{"formula": "MgMoO4", "sg": "I41/a", "lab value": "MgMoO4 (C2/m): refractive index = 1.83 (powder, at 589 nm, middle principal value, grain immersion in white light)", "xc": "PBEsol", "lowest optical-branch frequency at the BZ center (negative for an imaginary mode) [cm-1]": 116.8, "⟨ε∞⟩": 4.614, "n_avg (long-wavelength limit, mean over directions)": 2.148, "refractive index difference ne − no": 0.012}
{"formula": "NbWRu₆Si₄", "sg": "I4/mmm, No. 139", "case": "at 2 GPa", "xc": "r²SCAN", "cell volume per atom [Å³/atom]": 13}
{"formula": "ZrFeRhGa", "sg": "F4̄3m, No. 216", "case": "+1.5% biaxial strain in the (001) plane", "xc": "HSE06", "energy relative to the unstrained structure [meV atom⁻¹]": 7.092, "mean in-plane stress (negative in compression) [GPa]": 5.137}
{"formula": "Al₂SnTe", "sg": "I4̄2d, No. 122", "xc": "r²SCAN", "εs": 14}